- BiAuLi<sub>2</sub> (space group F-43m): r²SCAN calculated band gap 0.00 eV
- Cr<sub>2</sub>MoSi<sub>6</sub> (space group I4/mmm), spin polarization neglected: PBE calculated band gap 0.00 eV
- SnPr<sub>2</sub>S<sub>5</sub> (space group Pbam): HSE06 (remark: 4f levels left out) calculated band gap 0.58 eV
- PdCs<sub>2</sub>I<sub>2</sub>Br<sub>4</sub> (space group Imm2): HSEsol calculated band gap 0.87 eV
- SiO<sub>2</sub>N (space group R3): evGW0 calculated band gap 10.94 eV
- BaNaBO<sub>3</sub> (space group C2/m): HSE06 calculated band gap 5.48 eV
- ZnAl2Se4 (space group I-4): HSE06 calculated band gap 3.28 eV; vs experiment: band gap = 3.52 eV (13 K, optical energy gap)
- Ag<sub>4</sub>Yb<sub>3</sub> (space group R-3): r²SCAN calculated band gap 0.00 eV
- ordered Ba<sub>0.25</sub>Ca<sub>0.75</sub>Se (space group Pm-3m): HSE06 calculated band gap 2.86 eV
- PbSO<sub>4</sub> (lead sulfate) (space group I-42m): HSE06 calculated band gap 5.74 eV
- TlGaS2 (space group I4/mcm): r2SCAN+rVV10 calculated band gap 0.97 eV; vs experiment: TlGaS2 (C2/c): band gap = 2.45 eV (direct)
- ordered Ba<sub>0.6</sub>Sr<sub>0.4</sub>F<sub>2</sub> (space group R-3m): HSE06 calculated band gap 8.73 eV
- hexagonal YAlO3 (space group P63/mmc): optB86b-vdW calculated band gap 3.69 eV
- BiAuBa<sub>3</sub>I<sub>2</sub> (space group P4/mmm): HSE06 calculated band gap 1.51 eV
- ThY<sub>2</sub>CaTe<sub>6</sub> (space group C2/m): HSE06 calculated band gap 1.72 eV
- Mg<sub>2</sub>LaLi (space group Fm-3m), spin polarization neglected: r²SCAN calculated band gap 0.00 eV
- PbTe<sub>2</sub>F<sub>10</sub> (space group P-4m2): r²SCAN calculated band gap 5.39 eV
- Ba<sub>2</sub>SiSe<sub>4</sub> (space group Pnma): HSEsol calculated band gap 3.04 eV
- GaPtZr (space group F-43m): r²SCAN calculated band gap 0.00 eV
- Pd<sub>2</sub>MgY<sub>2</sub> (space group P4/mbm): PBE calculated band gap 0.00 eV
- Fe<sub>2</sub>Rb<sub>3</sub>Cs<sub>4</sub>F<sub>11</sub> (space group I4mm): r2SCAN+U calculated band gap 3.05 eV
- Li2GeC3I4 (space group P-3m1): r2SCAN+rVV10 calculated band gap 0.00 eV
- MgRb<sub>2</sub>SiS<sub>4</sub> (space group C2): r2SCAN+rVV10 calculated band gap 3.75 eV
- K2CuTaSe4 (space group Fddd): HSE06 calculated band gap 2.88 eV
- CdB2O4 (space group I-4): HSE06 calculated band gap 5.51 eV
- TaRbCs<sub>2</sub>S<sub>4</sub> (space group P2<sub>1</sub>2<sub>1</sub>2<sub>1</sub>): HSE06 calculated band gap 3.91 eV
- BiAcLaI<sub>5</sub> (space group C2/m): HSE06 calculated band gap 1.22 eV
- SrBaI<sub>3</sub> (space group Cmc2<sub>1</sub>): HSE06 calculated band gap 0.89 eV
- stannite Cu2ZnSiS4 (space group I-42m): HSE06 calculated band gap 2.53 eV; vs experiment: Cu2ZnSiS4 (wurtz-stannite, Pmn21): band gap = 3.1 eV (indirect, E parallel to c, extrapolated to 0 K)
- Zn<sub>2</sub>AsI (space group I-42d): HSE06 calculated band gap 2.30 eV
- TlCaBr<sub>3</sub> (thallium calcium bromide) (space group R3c): HSE06 calculated band gap 4.98 eV
- InBeCuS<sub>3</sub> (space group P6<sub>1</sub>): HSE06 calculated band gap 2.26 eV